ZrHgSe2 (space group R-3m) by PET-OMAD-S (machine-learned potential) => shear modulus (Hill average) 14.96 GPa, Young's modulus (Hill average) 37.19 GPa, elastic constant C11 71.63 GPa, elastic constant C12 15.43 GPa, elastic constant C13 8.19 GPa, elastic constant C33 30.48 GPa
AlTaO4 (space group F-43m) by SCAN => volume 23.4 Å³/atom; vs experimental value: AlTaO4 (C2/m): volume 11.73 Å³/atom (diffraction)